Crystal & Symmetry & Method & Theoretical band gap [eV] & experiment \\
\hline
SnAg$_2$BaTe$_4$ & I222, orthorhombic & r²SCAN+rVV10 & 0.00 & - \\
MgF$_2$·5H$_2$O & C2/c, monoclinic & DD-r²SCANH & 11.41 & - \\
actinium oxybromide & P4/nmm, tetragonal & rev-vdW-DF2 & 4.08 & - \\
RuAs2 & Fm-3m & r2SCAN & 0.00 & RuAs2 (Pnnm): band gap 0.8 eV (powder, 300 K, optical reflectance) \\
Hf$_2$O$_5$H$_2$ & P2$_1$/m, monoclinic & HSE06 & 6.13 & - \\
ZnGd$_4$Li & P4/mmm, tetragonal & PBE & 0.00 & - \\
RhCaSrH$_5$ & Imm2, orthorhombic & HSE06 & 1.27 & - \\
LiFe2F6 & P42/mnm & HSE06 & 0.92 & - \\
MnSi$_2$B$_2$O$_8$ & P$\bar{3}$, trigonal & r²SCAN+U & 5.55 & - \\
bismuth oxysulfide & Pnnm, orthorhombic & HSE06 & 1.58 & - \\
InNaF$_4$ & P2/c, monoclinic & r2SCAN & 5.29 & - \\
Pb2Th5O12 & I4/mmm & DD-r²SCANH with spin-orbit coupling & 4.09 & - \\